First-principles data

1. ordered In0.5Ga0.25Al0.25P (#115): DFT-HSE06 calculated smallest valence-to-conduction band gap at the same k-point 2.191 eV
2. ordered Ga0.5Al0.5Sb (#12): HLE16 calculated smallest valence-to-conduction band gap at the same k-point 0.623 eV
3. ordered MgS0.25Te0.75 (#8): sX-LDA calculated smallest valence-to-conduction band gap at the same k-point 2.204 eV
4. ordered Mg0.5Zn0.5Te (#26), +2.4% biaxial strain parallel to (100), zero out-of-plane strain: DFT (LDA) calculated smallest valence-to-conduction band gap at the same k-point 1.189 eV
5. Rb2Li2TeSe (Imma), -1% uniaxial strain along [001]: DD-r2SCANH+SOC calculated smallest valence-to-conduction band gap at the same k-point 3.969 eV
6. MgZnO2 (P4/nmm), at 8 GPa: r2SCAN0 calculated smallest valence-to-conduction band gap at the same k-point 6.365 eV [lab value: MgZnO2 (alloy, P63mc): band gap 4.5 eV (film)]
7. ordered SrAgP0.5As0.5 (#187), pressure: 4 GPa: r2SCAN0 calculated smallest valence-to-conduction band gap at the same k-point 1.824 eV
8. anatase-type SnO2 (I41/amd): DFT-HSE06 calculated smallest valence-to-conduction band gap at the same k-point 3.808 eV [lab value: SnO2 (P42/mnm): band gap 3.6 eV (n-type)]
9. AgGaHg2S4 (#121), (001) biaxial strain, ε = -1%: DFT-r2SCAN calculated smallest valence-to-conduction band gap at the same k-point 0.543 eV
10. KHBr2 (R-3m), -3.6% uniaxial strain along [1-100], other dimensions held: DFT-r2SCAN calculated smallest valence-to-conduction band gap at the same k-point 5.306 eV
11. InS (indium monosulfide) (#160), (0001) biaxial strain, ε = -1.2%: HSEsol calculated smallest valence-to-conduction band gap at the same k-point 1.805 eV [lab value: unstrained InS (β, orthorhombic): smallest direct gap 2.58 eV]
12. InNaSTe (#9), cell parameters taken from NaGaSTe: r2SCAN+SOC calculated smallest valence-to-conduction band gap at the same k-point 2.214 eV
13. MgV2O6 (magnesium metavanadate) (#12): DD-r2SCANH (remark: doubtful: the cells may differ in a second way, such as a distortion that only some of them made, so their differences needn't come from the stated change) calculated smallest valence-to-conduction band gap at the same k-point 5.193 eV
14. chalcopyrite-type CuN2P, +1.6% strain applied along the [001] axis: DFT-HSE06 calculated smallest valence-to-conduction band gap at the same k-point 3.803 eV
15. m-lanthanum niobate: RS-DDH calculated smallest valence-to-conduction band gap at the same k-point 6.008 eV [lab value: optical gap 4.35 eV (from a fit that allows for excitons, at an unstated temperature, by diffuse reflectance, on a powder)]
16. RbSbTe2 (#160): DFT-HSE06 calculated smallest valence-to-conduction band gap at the same k-point 1.663 eV
17. LaTaO4 (lanthanum tantalate) (#36), +2% strain applied along the [010] axis: DFT-HSE06 calculated smallest valence-to-conduction band gap at the same k-point 5.137 eV
18. GePb3S4 (#38): DFT-PBEsol calculated smallest valence-to-conduction band gap at the same k-point 0.879 eV
19. ordered Mo0.25W0.75O3 (#6), +1.6% biaxial strain parallel to (001), zero out-of-plane strain: SCAN0 calculated smallest valence-to-conduction band gap at the same k-point 3.352 eV
20. ordered AlAs0.5Sb0.5 (#115): DFT-PBEsol calculated smallest valence-to-conduction band gap at the same k-point 0.628 eV
21. ClLi2O6Sc (#148): evGW0@r2SCAN calculated smallest valence-to-conduction band gap at the same k-point 5.028 eV
22. Ga2MgSe3Te (#1), -0.75% strain applied along the [010] axis: vdW-DF2 calculated smallest valence-to-conduction band gap at the same k-point 0.988 eV
23. C2GaO6Rb (#148): r2SCAN+D3(BJ) calculated smallest valence-to-conduction band gap at the same k-point 5.309 eV
24. BeSiP2 (I-42d): evGW0@r2SCAN calculated smallest valence-to-conduction band gap at the same k-point 2.005 eV
25. fergusonite yttrium niobate: GW (G₀W₀@r2SCAN) calculated smallest valence-to-conduction band gap at the same k-point 5.600 eV [lab value: band gap 4.1 eV]
26. RbAlIn2Cl6 (R3): DFT-HSE06 calculated smallest valence-to-conduction band gap at the same k-point 4.387 eV, m_h* (harmonic average over directions) 2.105 m0, single-crystal elastic constant C11 17.73 GPa, single-crystal elastic constant C12 23.04 GPa, single-crystal elastic constant C13 11.77 GPa, single-crystal elastic constant C33 5.70 GPa
27. Al2As2Ca (#166): evGW@r2SCAN calculated smallest valence-to-conduction band gap at the same k-point 1.965 eV
28. Cd4BeTe5 (R3m), +2% uniaxial strain along [0001], other dimensions held: HISS+SOC calculated smallest valence-to-conduction band gap at the same k-point 1.600 eV
29. orthorhombic BTO: MGGAC calculated smallest valence-to-conduction band gap at the same k-point 3.325 eV [lab value: BaTiO3 (P4mm): smallest direct gap 3.05 eV (298 K, optical absorption)]
30. ordered ZnSe0.5Te0.5 (#115), +0.5% strain applied along the [001] axis: HSE03 calculated smallest valence-to-conduction band gap at the same k-point 1.753 eV [lab value: unstrained ZnSe0.5Te0.5 (alloy, F-43m): band gap 2.3 eV]
31. ordered Ga0.5Al0.5As0.5Sb0.5 (#156): revM06 calculated smallest valence-to-conduction band gap at the same k-point 2.129 eV
32. ordered Mg0.5Zn0.5Se0.25Te0.75 (#8): SOGGA calculated smallest valence-to-conduction band gap at the same k-point 1.214 eV